Computed values

ordered In0.5Ga0.5Se [#8] by HSE06@PBE → computed electronic band gap 1.16 eV
GaInO3 [#161] by HSE → computed electronic band gap 3.06 eV [observed: GaInO3 (β-Ga2O3 type, C2/m): band gap 3.3 eV (approximate)]
1T-SnSe2 [P-3m1], sheet, 4 layers by HSE06@PBE → computed electronic band gap 1.17 eV [observed: bulk SnSe2 (P-3m1): band gap 1.0 eV]
plumbous fluoride [#225], (111) surface, film thickness 3.5 Å by HSE → computed electronic band gap 4.90 eV [observed: bulk PbF2 (Fm-3m): band gap 5.84 eV (298 K, reflectance)]
ordered In0.75Ga0.25P0.75As0.25 [#1] by PBE0@PBE → computed electronic band gap 1.83 eV
HfNiSi [#216], (110) surface, film thickness 8.1 Å by rev-vdW-DF2 (remark: doubtful: the gap is so narrow that the bands may be crossed or inverted) → computed electronic band gap 0.10 eV
Nb [Im-3m], (311) surface, 5.0 Å film by PW91 → computed electronic band gap 0.00 eV [observed: bulk Nb (Im-3m): band gap 0 eV (a metal, no gap)]
defect chalcopyrite cadmium indium telluride by GGA-PBE → computed electronic band gap 0.82 eV [observed: band gap 1.27 eV (optical absorption)]
rock-salt calcium monoselenide [#225] by r²SCAN → computed electronic band gap 2.53 eV [observed: band gap 3.85 eV]
AuIn2, slab cut parallel to the (110) plane, slab thickness of about 9 Å by GGA-PBEsol → computed electronic band gap 0.00 eV
ordered InSb0.25As0.5P0.25 [#111] by AM05 → computed electronic band gap 0.00 eV
titanium(IV) oxide-II [#60], (100) surface, film thickness 9.1 Å by HSE → computed electronic band gap 3.95 eV [observed: TiO2 (Pbcn): band gap 3.18 eV (powder, nanostructure, valence-loss EELS and UV-VIS diffuse reflectance)]
Al5NbC6 [#12] by r²SCAN → computed electronic band gap 0.00 eV
ordered Ta0.5Nb0.5N [#36] by vdW-DF-cx → computed electronic band gap 0.00 eV
CsKAgSbCl6 [#216] by r²SCAN → computed electronic band gap 1.66 eV
wurtzite CdS [P63mc] by r²SCAN → computed electronic band gap 1.57 eV [observed: band gap 2.5 eV]
AgCuAl [#44], (100) surface, film thickness 4.5 Å by LDA → computed electronic band gap 0.00 eV
ordered In0.5GaAl0.5O3 [#146] by GW (G₀W₀@PBEsol) → computed electronic band gap 4.84 eV
ordered Mg0.5Zn0.5Te [#156], (11-20) surface, film thickness 8.8 Å by HSE06@PBE → computed electronic band gap 3.07 eV
elemental ruthenium [#225], (111) surface, film thickness 10.9 Å by WC+SOC → computed electronic band gap 0.00 eV [observed: bulk Ru (phase not stated): band gap 0 eV (a metal, no gap)]
β-trisilicon tetranitride, (0001) surface, film thickness 5.9 Å by GGA-PBEsol → computed electronic band gap 2.14 eV [observed: bulk Si3N4 (amorphous): band gap 5.0 eV (approximate value)]
HfTiO4 [P4/nbm] by GGA-PBE → computed electronic band gap 2.87 eV [observed: HfTiO4 (orthorhombic, Pbcn): optical gap 3.42 eV (film, annealed, indirect allowed transition, XPS Hf:Ti 0.38:0.62, optical absorption)]
rock-salt lead monosulfide, (110) surface, film thickness 8.5 Å by HSE → computed electronic band gap 2.11 eV [observed: bulk PbS (cubic, Fm-3m): band gap 0.41 eV (298 K)]
ferroelectric lithium metaniobate [#161], (11-20) surface, film thickness 5.2 Å by GGA-PBE → computed electronic band gap 3.56 eV [observed: bulk LiNbO3 (R3c): optical gap 3.8 eV (optical absorption)]
ordered Ge0.5Si0.5O2 [#20], (110) surface, film thickness 5.0 Å by HSE06@PBE → computed electronic band gap 6.10 eV
In2AlNP2 [#156] by HSEsol → computed electronic band gap 0.00 eV
ZrPtSi [#216] by HSE06@PBE → computed electronic band gap 1.61 eV
SnHfO4 [#109], (110) surface, film thickness 9.7 Å by revPBE → computed electronic band gap 2.49 eV
Ba2OS [#156] by LDA → computed electronic band gap 2.05 eV
stishovite (silicon(IV) oxide), (100) surface, film thickness 12.6 Å by LAK → computed electronic band gap 5.68 eV [observed: bulk SiO2 (P42/mnm): optical gap 8.75 eV (single crystal, 290 K, optical absorption threshold)]
L12 Pd3Au, (111) surface, film thickness 9.1 Å by LDA → computed electronic band gap 0.00 eV
rhombohedral Bi [R-3m], (0001) surface, 3.9 Å film by GGA-PBEsol → computed electronic band gap 0.47 eV [observed: bulk Bi (R-3m): smallest direct gap 0.01 eV (0 K, L-point gap of a semimetal, indirect band overlap)]